Calculated properties

According to r2SCAN, cubic antiperovskite Sr3SnO (210) has a surface energy γ of 0.88 J/m^2. At the r²SCANh level, radium strontium niobium oxide (RaSr7Nb16O32) (Cm) shows a mean atomic volume of 13.5 Å3/atom. According to r2SCAN, intermetallic Nb5Ga4 (P6_3/mcm) has a mean atomic volume of 16.6 Å3/atom. When Nb5Ga4 (P63/mcm) is measured, the volume is 16.60 Å³/atom (diffraction). At the r2SCAN level, the (120) surface of Bi2WO6 (Pca21) (remark: perhaps lowered by a distortion) shows a surface energy γ of 0.68 J/m^2. At the r²SCAN+rVV10 level, yttrium gallium arsenide (Y2GaAs) (Cmcm) shows a net spin moment of 0.00 μB per atom. According to r2SCAN, PdGa26As27 (F-43m) has an enthalpy of formation of -0.42 eV/atom. At the r²SCAN+rVV10 level, intermetallic CaNiIn4 (Cmcm) shows a shear modulus of 34 GPa and an E of 87 GPa. According to the study of adsorption in HSE06+D4 (starting from r²SCAN's structures), the (11-20) face of strontium iridium oxide (Sr4IrO6) (R-3c) has an energy of adsorption of hydrogen from D4-corrected HSE06 of -1.10 eV. At the r2SCAN level, intermetallic BaAu2Bi2 (111) (P2_1/m) shows a surface energy γ of 0.45 J/m^2. At the r²SCAN+rVV10, without spin-orbit coupling, averaged at 300 K, over all directions level, sodium bismuth tantalum oxide (NaBi5Ta4O18) (Cm) shows a direction-averaged hole mass of 3.64 m₀. At the r2SCAN level, intermetallic Y3Co4 (Immm) shows a maximum local moment m_max of 1.54 μ_B, a magnetization of 0.00 T, an absolute spin polarisation at the Fermi level of 0.00 % and an energy by which FM order is favored over the best competing order of -49 meV per magnetic atom. At the r2SCAN level, magnesium hafnium nitride (MgHf4N5) (I4/m) shows a mass per unit volume of 11.84 g/cm3, an energy relative to the most stable decomposition products of 17 meV per atom, a cohesion energy of 6.94 eV/atom and a density of states at the Fermi level of 0.19 per eV per atom. At the r²SCAN+rVV10 level, cobalt tantalum telluride (Co2TaTe2) (Pnma) shows a mean atomic volume of 19.8 Å3/atom. According to r2SCAN, intermetallic Er3Mn2Co7 (R-3m) has an enthalpy of formation of -0.18 eV/atom. According to RPBE, CeAsO (101) (I4/mmm) has a DFT-RPBE adsorption energy E_ads of N of 0.94 eV. At the r²SCAN+rVV10 level, a neutral thallium vacancy defect in dithallium tritelluride (Cc) (Tl-rich) shows a defect formation energy of 0.95 eV.